| formula | symmetry | experimental value | theory | average volume per atom [Å³/atom] |
|---|---|---|---|---|
| ThOSe | P4/nmm | volume = 19.10 Å³/atom (diffraction) | BLYP | 20.3 |
| Heusler Pd2HfAl | - | - | r2SCAN-L | 16.4 |
| CaZn2N2 | P-3m1 | - | revPBE | 12.9 |
| alpha-P4S3 | - | volume = 24.29 Å³/atom (diffraction) | rev-vdW-DF2 | 24.1 |